Simulation summary

formula, symmetry, system, theory, remark, volume [Å³/atom], measured
Ta-Au compound TaAu, Cmme, -, DFT-LDA, -, 16.8, -
Ag-Al compound AgAl, Cmmm, -, PET-OMAD-S (machine-learned potential), -, 18.8, AgAl (R-3m): volume 17.18 Å³/atom (diffraction)
V2Al5Fe, Cmmm, -, PET-OMat-S (machine-learned potential), -, 14.3, -
Cs2Cu2HfSe4 (cesium copper hafnium selenide), P1, -, MACE-MPA-0+D3(BJ) (machine-learned potential), -, 28.9, -
KRb2Ag3O6 (potassium rubidium silver oxide), C2/m, -, r²SCAN, -, 16.8, -
NaBSe2, I-42d, -, r²SCAN, -, 19.7, -
Sr4Ga6O12S, I-43m, +0.75% biaxial strain parallel to (001), GGA-PBEsol, -, 18.6, -
Sr3SnTe4 (strontium tin telluride), Pmm2, -, PET-OMat-S (machine-learned potential), -, 37.1, -
HgMg2S2Te, P3m1, -, PET-OMAD-S (machine-learned potential), -, 26.5, -
SrMgS2 (strontium magnesium sulfide), Pmmn, -, GGA-PBEsol, -, 22.8, -
carbon dioxide, Pbcn, -, DFT-LDA, -, 12.6, "CO2 (Pa-3): volume 14.82 Å³/atom (150 K, diffraction)"
Cu3Bi3Te5Se, Cm, -, PET-OMAD-S (machine-learned potential), "doubtful: the cells may differ in a second way, such as a distortion that only some of them made, so their differences needn't come from the stated change", 26.8, -